First-principles data

When CrSBr [Pmmn] is calculated with LDA, the maximum atom-resolved spin moment is 2.663 μ_B. When it is measured, the ordered moment is 3.09 μB (for Cr, at 1.8 K, by neutron diffraction, on a powder). We ran r2SCAN on AgFeF4 [P21/c] and found that its maximum atom-resolved spin moment is 4.240 μ_B. When a sheet of Fe2SbPSe6 (+6% biaxial strain in its plane) is calculated with r²SCAN+rVV10, the maximum atom-resolved spin moment is 1.261 μ_B. When Na2Fe2Nb4O13 [C2/m] is calculated with PBE+U, the maximum atom-resolved spin moment is 3.730 μ_B. We ran PBE+U on K3Ag2MnF9 [P4/mmm] and found that its maximum atom-resolved spin moment is 4.430 μ_B. When Rb4VO4 [P-1] is calculated with PBE+U, the maximum atom-resolved spin moment is 0.960 μ_B. We ran PBE on CoO [I-4m2] and found that its maximum atom-resolved spin moment is 2.140 μ_B. Experimentally, CoO (Fm-3m) has an ordered moment of 3.8 μB (for Co, bulk). We ran PBEsol on CdMnSe2 [P3m1] (remark: not the ground state) and found that its maximum atom-resolved spin moment is 4.298 μ_B. We ran LDA on Mn2ZrTiO6 [R3] (remark: not the ground state) and found that its maximum atom-resolved spin moment is 4.704 μ_B. When NbCrFe [Cm] is calculated with PBE, the maximum atom-resolved spin moment is 1.380 μ_B. When an atomically thin sheet of VSn2PtS8 (biaxial strain ε_∥ = -1.6%) is calculated with HSE06, the maximum atom-resolved spin moment is 1.053 μ_B. We ran LDA on Ti3VO8 [P-4m2] (+3% [001] uniaxial strain) and found that its maximum atom-resolved spin moment is 1.035 μ_B.